First-principles data

Within PBE+D3(BJ), GaAlN2 in R3m is found to have a calculated band gap Eg of 2.72 eV. rock-salt barium telluride (uniaxially strained by +1.5% along [001], zero transverse strain) was studied in PBE0@PBE, where its calculated band gap Eg equals 2.87 eV. Within B3LYP, CsLaS2 in R-3m is found to have a calculated band gap Eg of 3.81 eV. NiAs-type TiAs in P63/mmc was studied in r2SCAN meta-GGA, where its calculated band gap Eg equals 0.00 eV. When unstrained GaN (P63mc) is measured, the band gap is 3.34 eV. wurtzite GaN in P63mc (-3% uniaxial strain along [0001], other dimensions held) was studied in r2SCANh, where its calculated band gap Eg equals 3.26 eV. layered LiCoO2 in R-3m was studied in DFT (PBE), where its calculated band gap Eg equals 1.04 eV. Within DFT-LDA, AlB2N2P in I-4m2 is found to have a calculated band gap Eg of 1.06 eV. Experiment gives unstrained CdTe (cubic, F-43m) a band gap of 1.45 eV. zinc-blende CdTe in F-43m (+2.4% biaxial strain in the (001) plane) was studied in DFT (PBEsol), where its calculated band gap Eg equals 0.48 eV. In experiments on SiO2 (amorphous, fused silica), the band gap is 9.0 eV (298 K). beta-cristobalite silica in I-42d was studied in WC, where its calculated band gap Eg equals 5.93 eV. Experiment gives unstrained BN (h-BN, P63/mmc) a band gap of 6.1 eV. w-BN in P63mc (+2% biaxial strain in the (10-10) plane, other dimensions held) was studied in DFT-LDA, where its calculated band gap Eg equals 4.93 eV. Measurements on Si (crystalline, Fd-3m) find a band gap of 1.1 eV. Within GFN1-xTB (tight binding), silicon-II is found to have a calculated band gap Eg of 0.00 eV. InGaAsP3 in P3m1 was studied in r2SCAN meta-GGA, where its calculated band gap Eg equals 0.00 eV.